First-principles data

At the MACE-MPA-0 (machine-learned potential) level, TiSnPb2O6 in P4/mmm shows an atomic volume of 13.2 A^3/atom.
According to SevenNet-0 (machine-learned potential), Co3AuIn5Sn3 in Cm has an enthalpy of formation of -0.07 eV/atom.
According to DFT-PBEsol, YbKBr3 in Pm-3m (remark: doubtful) has a mh* (harmonic average over directions) of 1.282 mₑ.
According to WC, CaMn7O12 in Im-3 (remark: not the ground state) has a net spin moment of 1.33 Bohr magnetons per atom.
At the r2SCAN+D4 level, C6H4N2O4 in P2_1/c (remark: doubtful) shows a mh* (harmonic average over directions) of 4.870 mₑ.
According to DFT-HSE06, PbMg2Se2Te in Cmc2_1 has a density of 4.723 g/cm3, a mean distance to the closest neighbouring atom of 2.678 angstrom, a lattice parameter a of 14.36 angstrom, a b lattice parameter of 7.822 angstrom, a unit-cell parameter c of 6.780 angstrom and a mean Pb-site bond distance (CN = 4) of 3.083 angstrom.
At the r2SCAN+rVV10 level, NiAs-type NbS in P6_3/mmc shows an atomic volume of 15.7 A^3/atom. Measurements on it find a volume of 15.42 Å³/atom (diffraction).
According to DFT (LDA), HfVCr2N2 in Amm2 (on the lattice of HfVMo2N2) has a mean density of states in a window of roughly ±0.2 eV centred on EF of 0.886 states/eV per atom, a spin polarization near the Fermi level of 1.72 % and a maximum spin magnetic moment on a single atom of 1.548 μ_B.
At the HSE06+D3 level, 4H-SnS2 (uniaxial [11-20] strain of -1%) shows a calculated E_gap of 2.24 eV. As measured, unstrained SnS2 (4-layer polytype, P63mc) has a band gap of 2.22 eV (optical absorption).
At the DFT-r2SCAN level, RbCsH2Cl4 in I422 (at p = 1.5 GPa) shows a me* of 0.44 mₑ.
According to DFT-HSE06, RuW2 in Cmcm has an atomic volume of 15.1 A^3/atom.
According to DFT-HSE06, RuLaSi2 in Cmcm (same cell size and shape as LaFeSi2) has a calculated E_gap of 0.00 eV.